Calculated properties

Ca6SnSiO2 [P4/mmm, No. 123], biaxially strained by +1.2% in the (110) plane | PBEsol | strain energy 2.295 meV atom⁻¹ | ⟨σ_∥⟩ (tension positive) 1.583 GPa
Zn3InGaSe6 [R3] | PBEsol | E_f -0.60 eV/atom
InGa2TeSe2 [P3m1] | LDA (remark: doubtful: it includes the strain energy of another functional's geometry) | E_f -0.42 eV/atom
NbTaIr6 intermetallic [P-6m2, No. 187] | PET-OMAD-S (machine-learned potential) | modulus of rigidity (Hill average) 173.2 GPa | Hill Young's modulus E_H 442.0 GPa | C11 571.4 GPa | C12 222.2 GPa | C13 181.3 GPa | C33 641.8 GPa
Cd3Sn3Se5Te [C2/m, No. 12], using the Pb3Sn3Se5Te cell parameters | HSEsol | computed band gap 0.00 eV
Ba2GeSe4 [P21/m, No. 11] | PET-OMAD-S (machine-learned potential) | atomic volume 30.1 Å^3/atom [measured: volume = 30.72 Å³/atom (diffraction)]
In5GaSe6 [Cm] | HSE06+D3 | minimum first-shell distance around Se 2.461 Å | largest Se–ligand distance in the first coordination shell 2.656 Å
InB3N4 [Cm, No. 8] | r2SCAN+rVV10 | softest optical mode frequency at q = 0 (negative if unstable) 56.80 1/cm
nickel phosphide (Ni2P) [I4/mcm, No. 140] | LDA | atomic volume 10.9 Å^3/atom [measured: Ni2P (P-62m): volume = 11.17 Å³/atom (diffraction)]
Hf4AuGeC2 [P-6m2, No. 187], biaxially strained by +1.5% in the (0001) plane | PBEsol | atomic volume 16.1 Å^3/atom
Mo3Rh intermetallic [Pm-3n, No. 223] | MS-B86bl | DOS within ~0.2 eV of E_F 1.282 states/eV per atom
ZrNi3Ge2Si2 [Pm] | r2SCAN | E_f -0.34 eV/atom